Computed values

A Pb-on-Ga substitution (Pb_{Ga}) (site 1 of 2) in ordered Ga0.5Al0.5N (P3m1, No. 156) (sublattice concentration 1/8) was studied in HSEsol, where its calculated widest band gap in the vicinity of the Fermi level equals 1.832 eV and its calculated energy separation between the highest filled and lowest empty states equals 0.000 eV.
A N-on-O substitution (N_{O}) in ordered Mg0.5Zn0.5O (P-4m2, No. 115) (sublattice concentration 1/16) was studied in HSE06@PBE (remark: doubtful), where its calculated widest band gap in the vicinity of the Fermi level equals 1.905 eV. When Mg0.5Zn0.5O (alloy) is measured, the band gap is 4.5 eV (film, metastable solid solution).
Within PBE0@PBE, Cd5ZnS2Se4 (P3m1) is found to have a calculated widest band gap in the vicinity of the Fermi level of 2.220 eV and a calculated energy separation between the highest filled and lowest empty states of 2.220 eV.
Within HSE06@PBE, Ba2Zr7O16 (R-3, No. 148) is found to have a calculated widest band gap in the vicinity of the Fermi level of 5.707 eV and a calculated energy separation between the highest filled and lowest empty states of 5.707 eV.
Within HSE06, Na substituting for Mg (12-fold site) in Mg3Al2N4 (C2/c) (8.33% Na) is found to have a calculated widest band gap in the vicinity of the Fermi level of 3.501 eV, a calculated energy separation between the highest filled and lowest empty states of 0.000 eV and a maximum local spin moment of 0.100 μ_B.
ordered In0.5Ga0.5N (Pmn21, No. 31) was studied in SCAN, where its calculated widest band gap in the vicinity of the Fermi level equals 0.717 eV and its calculated energy separation between the highest filled and lowest empty states equals 0.717 eV. Experimentally, In0.5Ga0.5N (alloy, wurtzite, P63mc) has a band gap of 1.75 eV (film, 295 K, optical absorption).
Within GGA-PBEsol, a Sn-on-P substitution (Sn_{P}) in SD-Li2PNO2 (sublattice concentration 1/6) is found to have a calculated widest band gap in the vicinity of the Fermi level of 4.219 eV and a calculated energy separation between the highest filled and lowest empty states of 0.000 eV.
A neutral S-on-Se antisite (S_{Se}) (site 2 of 3) in ordered Mo0.75W0.25S1.25Se0.75 (P3m1, No. 156) (supercell size: 36 atoms) was studied in HSE06, where its calculated widest band gap in the vicinity of the Fermi level equals 1.190 eV and its calculated energy separation between the highest filled and lowest empty states equals 1.190 eV.
A neutral Al-site vacancy (V_{Al}) (site 2 of 6) in Al6N5P (Cm, No. 8) (supercell size: 36 atoms) was studied in HSE06@PBE (remark: doubtful), where its calculated widest band gap in the vicinity of the Fermi level equals 1.362 eV.
Within r²SCAN, a neutral Li-site vacancy (V_{Li}) in cubic perovskite lithium strontium hydride (supercell size: 40 atoms) is found to have a calculated widest band gap in the vicinity of the Fermi level of 2.372 eV and a calculated energy separation between the highest filled and lowest empty states of 0.000 eV.
Within AM05, a Ga-on-Si substitution (Ga_{Si}) (site 2 of 2) in GeSi2N4 (P21/m, No. 11) (sublattice concentration 1/8) (remark: doubtful: the moment doesn't fit the electron count, so bands are partly filled on this k-mesh) is found to have a calculated widest band gap in the vicinity of the Fermi level of 3.446 eV and a calculated energy separation between the highest filled and lowest empty states of 0.000 eV.
ordered ZnS0.5Se0.5 (R3m, No. 160) was studied in PBE0, where its calculated widest band gap in the vicinity of the Fermi level equals 3.260 eV and its calculated energy separation between the highest filled and lowest empty states equals 3.260 eV.
A Ga-on-Si substitution (Ga_{Si}) (site 2 of 2) in LuSi2NbO8 (I-4m2, No. 119) (sublattice concentration 1/6) was studied in HSEsol, where its calculated widest band gap in the vicinity of the Fermi level equals 3.943 eV, its calculated energy separation between the highest filled and lowest empty states equals 0.000 eV and its maximum local spin moment equals 0.087 μ_B.
Si substituting for I (site 1 of 2) in ZnI2O6 (P21) (12.5% Si) was studied in HSE06@PBE, where its calculated widest band gap in the vicinity of the Fermi level equals 3.440 eV, its calculated energy separation between the highest filled and lowest empty states equals 0.896 eV, its net magnetic moment of the simulation cell (spin only) equals 1 μ_B and its maximum local spin moment equals 0.142 μ_B. When undoped ZnI2O6 (P21) is measured, the band gap is 3.9 eV (powder, optical absorption edge).
Within PBE0, a neutral Mo-on-W antisite (Mo_{W}) (next to 6 S) in ordered W0.5Mo0.5S1.75Te0.25 (P3m1, No. 156) (supercell size: 36 atoms) is found to have a calculated widest band gap in the vicinity of the Fermi level of 1.085 eV and a calculated energy separation between the highest filled and lowest empty states of 1.085 eV.
Within HSEsol, Ag substituting for Zn (site 4 of 6) in MgZn3O4 (P3m1) (16.7% Ag) is found to have a calculated widest band gap in the vicinity of the Fermi level of 0.610 eV, a calculated energy separation between the highest filled and lowest empty states of 0.000 eV, a net magnetic moment of the simulation cell (spin only) of 1 μ_B and a maximum local spin moment of 0.575 μ_B. As measured, MgZn3O4 (alloy, P63mc) has a band gap of 3.83 eV (film, optical absorption).
Within mBJ, In2GaAlO6 (P-6m2) is found to have a calculated widest band gap in the vicinity of the Fermi level of 3.920 eV and a calculated energy separation between the highest filled and lowest empty states of 3.920 eV.
Within r²SCAN, ordered In0.5Ga0.5P (P3m1, No. 156) is found to have a calculated widest band gap in the vicinity of the Fermi level of 1.214 eV and a calculated energy separation between the highest filled and lowest empty states of 1.214 eV. In the lab, In0.5Ga0.5P (alloy, F-43m) shows a band gap of 1.9 eV (298 K, direct, random alloy (disordered Ga/In)).
Within GGA-PBE, the neutral Mg self-interstitial (Mg_{i}) in cubic rubidium magnesium trifluoride (supercell size: 35 atoms) is found to have a calculated widest band gap in the vicinity of the Fermi level of 5.322 eV and a calculated energy separation between the highest filled and lowest empty states of 1.959 eV.
A Hg-on-K substitution (Hg_{K}) in Rb2KAlF6 (Fm-3m, No. 225) (sublattice concentration 1/4) was studied in PBE0@PBE (remark: doubtful), where its calculated widest band gap in the vicinity of the Fermi level equals 4.142 eV.
Within PBE+U, a neutral Ba-site vacancy (V_{Ba}) in ordered Ba0.5Sr0.5TiO3 (P4mm, No. 99) (supercell size: 40 atoms) (remark: doubtful: the moment doesn't fit the electron count, so bands are partly filled on this k-mesh) is found to have a calculated widest band gap in the vicinity of the Fermi level of 2.291 eV and a calculated energy separation between the highest filled and lowest empty states of 0.000 eV. As measured, Ba0.5Sr0.5TiO3 (alloy, Pm-3m) has an optical gap of 3.96 eV (film).
A neutral Si-site vacancy (V_{Si}) (site 1 of 2) in silicon dioxide (SiO2) (P21, No. 4) (supercell size: 36 atoms) was studied in AM05, where its calculated widest band gap in the vicinity of the Fermi level equals 4.244 eV and its calculated energy separation between the highest filled and lowest empty states equals 0.929 eV. In experiments on undoped SiO2 (phase not stated), the band gap is 9.0 eV (300 K).
Within PW91, a neutral Te vacancy (site 5 of 5) in In7Te10 (R32) (34-atom cell) is found to have a calculated widest band gap in the vicinity of the Fermi level of 0.650 eV and a calculated energy separation between the highest filled and lowest empty states of 0.650 eV.
Within LDA, ordered Sc0.5Al0.5N (C2/m, No. 12) ((11-20) biaxial strain ε = +1% (a {110} plane of the underlying cubic structure)) is found to have a calculated widest band gap in the vicinity of the Fermi level of 0.682 eV and a calculated energy separation between the highest filled and lowest empty states of 0.682 eV.
A neutral Sr-site vacancy (V_{Sr}) in strontium titanium oxide (SrTiO3) (R3m, No. 160) (supercell size: 35 atoms) was studied in GGA-PBEsol (remark: doubtful), where its calculated widest band gap in the vicinity of the Fermi level equals 1.862 eV. When undoped SrTiO3 (cubic perovskite, Pm-3m) is measured, the band gap is 3.2 eV.
Within r²SCAN, ScInAl2O6 (R3, No. 146) is found to have a calculated widest band gap in the vicinity of the Fermi level of 4.329 eV and a calculated energy separation between the highest filled and lowest empty states of 4.329 eV.
Within GGA-PBE, Ge substituting for Ga in InGaS3 (R32) (12.5% Ge) is found to have a calculated widest band gap in the vicinity of the Fermi level of 0.213 eV and a calculated energy separation between the highest filled and lowest empty states of 0.000 eV. As measured, undoped InGaS3 (P61) has a band gap of 2.73 eV (imaging spectroscopic ellipsometry).
Within PBE+D3(BJ), a neutral Se-site vacancy (V_{Se}) (next to 1 Mo and 2 W) in ordered W0.75Mo0.25SSe (Pmm2, No. 25) (supercell size: 24 atoms) is found to have a calculated widest band gap in the vicinity of the Fermi level of 0.611 eV and a calculated energy separation between the highest filled and lowest empty states of 0.611 eV.
In2GaN3 (P3m1) was studied in HSE06, where its calculated widest band gap in the vicinity of the Fermi level equals 0.954 eV and its calculated energy separation between the highest filled and lowest empty states equals 0.954 eV.
Within GGA-PBEsol, a 2D sheet of nickel dibromide (NiBr2) is found to have a calculated widest band gap in the vicinity of the Fermi level of 0.610 eV and a calculated energy separation between the highest filled and lowest empty states of 0.610 eV.
Within r2SCAN0, Cd3Se2Te (P3m1) is found to have a calculated widest band gap in the vicinity of the Fermi level of 1.960 eV and a calculated energy separation between the highest filled and lowest empty states of 1.960 eV.
bismuth selenide iodide (BiSeI) (Pnma, No. 62) was studied in PBE+D3(BJ), where its calculated widest band gap in the vicinity of the Fermi level equals 1.477 eV and its calculated energy separation between the highest filled and lowest empty states equals 1.477 eV. Experimentally, it has an optical gap of 1.3 eV (light polarised E parallel to c).